According to r²SCAN, RbAlVO4 [Cm] has a magnetic moment per atom of 0.0 μB per atom.

According to PBE+U, strontium chromium rhenium oxide [Fm-3m, No. 225] has a magnetic moment per atom of 0.1 μB per atom. Measurements on Sr2CrReO6 (Fm-3m) find a saturation moment per atom of 0.129 μB (film, magnetometry).

According to MACE-MPA-0 (machine-learned potential), Au4In2Pd3Sb3 [P3m1] has a second-order elastic constant C11 of 69.99 GPa, a second-order elastic constant C12 of 72.67 GPa, a second-order elastic constant C13 of 67.61 GPa, a second-order elastic constant C33 of 91.62 GPa and a second-order elastic constant C44 of -10.64 GPa.

According to MACE-MPA-0 (machine-learned potential), lutetium gallium aluminum oxide (LuGa2AlO6) [R3, No. 146] has a GH of 77.61 GPa, a Hill-averaged Young's modulus of 204.2 GPa, a second-order elastic constant C11 of 319.0 GPa, a second-order elastic constant C12 of 157.3 GPa, a second-order elastic constant C13 of 110.2 GPa and a second-order elastic constant C33 of 276.9 GPa.

At the r²SCAN level, calcium yttrium vanadium oxide (Ca2YV3O8) [P-1, No. 2] shows a magnetic moment per atom of 0.4 μB per atom.

According to rSCAN, rock-salt ScC [Fm-3m] has a density of states within about 0.2 eV of the Fermi energy of 0.669 states/eV per atom and a Fermi velocity averaged over the Fermi surface of 5.971 10⁵ m/s.

According to AM05, palladium [I4/mmm, No. 139] has a density of states within about 0.2 eV of the Fermi energy of 1.491 states/eV per atom and a Fermi velocity averaged over the Fermi surface of 4.256 10⁵ m/s.

According to GGA-PBEsol, rock-salt tin monosulfide has a GH of 33.75 GPa, a Hill-averaged Young's modulus of 85.61 GPa, a second-order elastic constant C11 of 155.9 GPa, a second-order elastic constant C12 of 14.37 GPa, a second-order elastic constant C44 of 19.53 GPa and a polycrystalline Poisson's ratio ν (Hill average) of 0.268. In the lab, SnS (Pnma) shows a shear modulus of 23.11 GPa (polycrystal, 97% dense, ultrasonic speeds), a Young's modulus of 39.6 GPa (ultrasonic pulse echo) and a Poisson's ratio of 0.251 (polycrystal, 97% dense, ultrasonic longitudinal and transverse speeds).

According to vdW-DF-cx, Al3As2Sb [P3m1, No. 156] has a volume per atom of 26 Å^3/atom.

According to MACE-MPA-0 (machine-learned potential), zirconium niobium oxide (ZrNbO4) [P-4m2, No. 115] has a volume per atom of 11 Å^3/atom.

At the PET-OMat-S+D3(BJ) (machine-learned potential) level, HfSSe [P2/m, No. 10] ((100)-plane biaxial strain: +0.75%) shows a lowest zone-center optical phonon frequency (negative if imaginary) of 60.26 cm⁻¹.

At the LAK level, tungsten trisulfide [I4/mcm, No. 140] (at 3 GPa) shows a density of states within about 0.4 eV of the Fermi energy of 0.189 states/eV per atom.

At the r²SCAN level, Sr2HfNbO6 [P4/mmm] shows a density of 6.639 g cm⁻³, a ⟨dNN⟩ of 2.199 Å, a cell length a of 4.075 Å, a c lattice constant of 8.174 Å and a ⟨dNN⟩ (Hf site, 6-fold coordination) of 2.048 Å.

At the GGA-PBE level, Ge15Si [P3m1, No. 156] ((0001)-plane biaxial strain: +1.2%) shows a strain along the (0001) plane normal of -0.488 %.

At the PET-OMat-S (machine-learned potential) level, magnesium cadmium mercury telluride (MgCdHg3Te5) [Imm2, No. 44] (remark: without LO-TO splitting) shows a highest-frequency Γ mode without LO–TO splitting of 250 cm⁻¹.

At the PET-OMAD-S (machine-learned potential) level, Cu3Au-type Ir3Nb (at 7.5 GPa) shows a volume per atom of 14 Å^3/atom. Experimentally, Ir3Nb (Pm-3m) at ambient pressure has a volume of 14.75 Å³/atom (diffraction).

At the AM05 level, CsCl-type PdCu ((001)-plane biaxial strain: -1%) shows a Fermi velocity averaged over the Fermi surface of 3.876 10⁵ m/s, an energy relative to the unstrained structure of 1.222 meV atom⁻¹ and an avg. in-plane stress (+ = tension) of -1.102 GPa.

According to GGA-PBEsol, LiTiIr2 [Fm-3m] has a formation energy of -0.6 eV per atom.

According to MEAM (force field), FeCoNi2 [Pmmm] (remark: not the ground state) has a K0 of 195 GPa.

At the HSE06@PBE level, PbSiC2 [P63mc, No. 186] shows a computed Eg of 1.5 eV.

According to vdW-DF-cx, Co2Ni2SiGe [Pm] has a density of states within about 0.4 eV of the Fermi energy of 0.768 states/eV per atom, a near-EF spin polarization of -15.19 % and a maximum spin magnetic moment on a single atom of 0.391 μB.

At the MACE-MPA-0 (machine-learned potential) level, PdSb [F-43m] shows a volume per atom of 27 Å^3/atom. Measurements on PdSb (P63/mmc) find a volume of 20.10 Å³/atom (diffraction).

According to GGA-PBE, Ni2In3 [P-3m1] (-1% biaxial strain in the (0001) plane) has a lowest zone-center optical phonon frequency (negative if imaginary) of 107.3 cm⁻¹.

According to PBE+D3(BJ), tantalum tin selenide (Ta4SnSe10) [R3m, No. 160] ((0001)-plane biaxial strain: +1.2%) has a density of states within about 0.4 eV of the Fermi energy of 0.622 states/eV per atom, an energy relative to the unstrained structure of 3.123 meV atom⁻¹ and an avg. in-plane stress (+ = tension) of 2.060 GPa.